DFT (PBE) run on NaBiO2 (#15) finished: cell parameter a = 7.355 angstrom, length of lattice vector b = 7.312 angstrom, lattice constant c = 5.981 angstrom, D_calc = 6.809 g cm⁻³, average nearest-neighbor distance = 2.218 angstrom, conventional-cell β = 126.8 deg; vs experiment: a = 7.392, b = 7.255, c = 5.882 Å (diffraction, on the paper's own axes)
DFT (PBE) run on RuNi (#166), Al_Ni defect, substitution level 1/16 finished: energy of substitution = -1.44 eV
r²SCAN+rVV10 run on GeSb2Se2Te2 (R3m) finished: computed largest energy gap near the Fermi level = 0.257 eV, computed HOMO-LUMO gap = 0.257 eV
DFT (r2SCAN) run on Ti3PtSi4 (Pm) (remark: doubtful: it includes the strain energy of another functional's geometry) finished: E_f = -0.59 eV atom⁻¹
LAK run on IrRuO4 (#65) finished: computed E_gap = 0.00 eV
DFT (r2SCAN) run on PtS2 (P-3m1), sheet, 1 layer finished: me* = 0.40 m_e
DFT (r2SCAN) run on TaWN2(100) surface (#44), 5.8 Å slab finished: E_surf = 2.57 J/m^2
DFT (PBE) run on H4AsF (P63mc), O substituting for F, 1 in 6 (remark: doubtful) finished: maximum local spin moment = 0.076 μ_B